First-principles data

formula & space group & system & theory & remark & result & experiment \\
\hline
K$_2$MgHfO$_4$ & C2/m & uniaxially strained by -1% along [001] & PBE & - & electron effective mass m* 0.79 mₑ & - \\
LuIn$_2$Bi$_2$As & P-6m2 & - & LDA & - & D(E) averaged from about 0.2 eV below to about 0.2 eV above E$_F$ 0.071 states/eV per atom & - \\
Na$_3$In & Fm-3m & - & LDA & without LO-TO splitting & ω$_{max}$(Γ) 157 1/cm & - \\
HfSSe & P3m1 & - & GW (G0W0@LDA) & - & theoretical band gap 1.13 eV & - \\
Li$_3$Ag & Fm-3m & +1.6% (001) biaxial strain & PBEsol & - & crystal density 3.291 g/cm^3; mean nearest-neighbour distance 2.764 Å; minimum distance from Ag to its nearest neighbors 2.764 Å; longest center-to-vertex distance in the Ag coordination polyhedron 2.764 Å; strain perpendicular to the (001) plane -2.552 % & - \\
Pt$_3$Se$_4$S$_2$ & - & atomically thin sheet & SCAN & - & electron affinity 4.42 eV & - \\
Cd$_3$ZnS$_3$Se & P3m1 & - & PBE & - & compression modulus 54 GPa & - \\
Sn$_2$GePb$_5$ & Pmm2 & - & PET-OMAD-S (machine-learned potential) & without LO-TO splitting & ω$_{max}$(Γ) 187 1/cm & - \\
Mn2OTe & R-3m & - & SCAN & doubtful & D(E) averaged from about 0.2 eV below to about 0.2 eV above E$_F$ 0.147 states/eV per atom & - \\
Sc$_2$V$_2$CoCu & P4/mmm & - & PBEsol & - & D(E) averaged from about 0.2 eV below to about 0.2 eV above E$_F$ 0.784 states/eV per atom; spin polarization near E$_F$ 2.00 %; largest atomic spin magnetic moment 0.667 Bohr magnetons & - \\
WMo2N3 & P63/mmc & - & PET-OMat-S (machine-learned potential) & - & lowest q = 0 optical phonon frequency ν$_{opt}$ (minus sign if imaginary) 73.68 1/cm & - \\
MoSSe & P-3m1 & - & HSE06@PBE & - & theoretical band gap 1.03 eV & MoSSe (P3m1): optical gap = 1.78 eV (film, 1 layer, 0 K, photoluminescence of the neutral exciton) \\
NbRe$_2$ & P-3m1 & - & revPBE & - & formation energy from the elements 0.12 eV/atom & - \\
zinc-blende cadmium telluride & F-43m & -2.4% (001) biaxial strain & PBE+D3(BJ) & - & cell volume per atom 34.3 Å^3/atom & unstrained CdTe (F-43m): volume = 34.01 Å³/atom (diffraction) \\
MnFe2 & P-3m1 & -1.5% biaxial strain in the (0001) plane & LDA & without LO-TO splitting & ω$_{max}$(Γ) 302 1/cm & - \\
Mg$_4$HfTiO$_8$ & P222$_1$ & - & PBEsol & - & formation energy from the elements -3.07 eV/atom & - \\
BaCo$_2$AsPO$_8$ & R3 & -2% (0001) biaxial strain & PET-OMat-S (machine-learned potential) & - & elastic strain energy 6.379 meV atom⁻¹; mean biaxial stress (tension positive) -3.953 GPa & - \\
boron antimonide (BSb) & F-43m & - & PBE+D3 & - & electron effective mass m* 0.33 mₑ & - \\
ordered Sn$_{0.1}$Si$_{0.4}$Ge$_{0.5}$ & I-4 & +2% strain along the [100] axis, no transverse cell relaxation & GLLB-SC & - & orientationally averaged effective hole mass (harmonic average) 0.136 mₑ & - \\
BiSbTe & P3m1 & uniaxially strained by +1.5% along [1-100] & PET-MAD-S 1.6 (machine-learned potential) & - & cell volume per atom 34.5 Å^3/atom & - \\
Ba$_2$MnFeF$_8$ & P2$_1$/m & - & PBE+U & - & cell volume per atom 16.5 Å^3/atom & - \\
PbSiCSn & Pmm2 & keeping the GeSiCSn lattice & PBEsol & - & D(E) averaged from about 0.2 eV below to about 0.2 eV above E$_F$ 0.256 states/eV per atom & - \\
ordered Ge$_{0.5}$Si$_{0.5}$O$_2$ & P2$_1$ & - & PET-OMat-S (machine-learned potential) & - & cell volume per atom 16.2 Å^3/atom & - \\
Hf$_2$Ag & I4/mmm & - & r2SCAN & - & cell volume per atom 20.3 Å^3/atom & - \\
LaScS$_3$ & Pnma & -2.25% (010) biaxial strain & PBEsol & - & longest center-to-vertex distance in the La coordination polyhedron 3.323 Å; strain perpendicular to the (010) plane 1.909 % & - \\
zirconium trisulfide (ZrS$_3$) & P2$_1$/m & - & LDA & - & cell volume per atom 19.5 Å^3/atom & - \\
4H-silicon carbide & P6$_3$mc & biaxially strained by +4.5% in the (0001) plane, cell otherwise fixed & PBEsol & - & mean nearest-neighbour distance 1.911 Å; minimum distance from Si to its nearest neighbors 1.907 Å; longest center-to-vertex distance in the Si coordination polyhedron 1.957 Å & - \\
LiBiTi$_2$O$_6$ & P4/mmm & - & r2SCAN & doubtful & orientationally averaged effective hole mass (harmonic average) 1.435 mₑ & - \\
NiCu & Pm-3m & keeping the NiAl lattice & PBE & - & mean nearest-neighbour distance 2.506 Å; ⟨d$_{NN}$⟩ (Cu site, 8-fold coordination) 2.506 Å & - \\
silver niobate (AgNbO$_3$) & R3c & - & SevenNet-l3i5 (machine-learned potential) & - & cell volume per atom 12.9 Å^3/atom & AgNbO3 (Pbcm): volume = 12.15 Å³/atom (292 K, diffraction) \\
cubic indium phosphide & F-43m & - & r²SCAN+D3(BJ) & - & VRH Poisson's ratio 0.290; Vickers hardness H$_V$ from an empirical formula 5.242 GPa; longitudinal acoustic velocity (polycrystalline average) 4.959 km s⁻¹; S-wave velocity of the polycrystalline material 2.698 km s⁻¹; Debye temperature Θ$_D$ from the average sound velocity 304.9 K & Poisson's ratio = 0.369 (zincblende, single crystal, 300 K, stress and transverse strain within {111} plane, from measured elastic constants, ultrasonic wave velocities), microindentation hardness = 4.1 GPa, longitudinal speed of sound = 5.16 km/s, transverse speed of sound = 3.1 km/s (zincblende, 300 K), Debye temperature = 321 K (zincblende, 300 K) \\
Pb$_2$Cd$_3$S$_4$Se & Imm2 & - & PBEsol & - & orientationally averaged effective hole mass (harmonic average) 0.907 mₑ & - \\